DFT results

r2SCAN+rVV10 predicts that Y3O (P6322) has an atomic volume of 23.1 Å³/atom.
AM05 predicts that spinel MgAl2Se4 has an atomic volume of 22.2 Å³/atom.
HSE06 gives Au3In (Pmmn) (+1.5% biaxial strain in the (001) plane) an atomic volume of 18.6 Å³/atom. Experiment gives unstrained Au3In (Pmmn) a volume of 17.98 Å³/atom (diffraction).
PET-OMat-S (machine-learned potential) predicts that InGa2PSb2 (Cm, No. 8) has an atomic volume of 29.0 Å³/atom.
r2SCAN+rVV10 gives Rb4KAgTe2H2 (I4/mmm, No. 139) an atomic volume of 30.8 Å³/atom.
r2SCAN+rVV10 predicts that Ba5Sb3P (Cmc2_1, No. 36) has an atomic volume of 38.8 Å³/atom.
r²SCAN predicts that In2HfO5 (Cmcm) has an atomic volume of 14.3 Å³/atom.
PET-MAD-S 1.6 (machine-learned potential) predicts that NiAuPb2 (P-3m1, No. 164) (-1.2% (10-10) biaxial strain) has an atomic volume of 21.6 Å³/atom.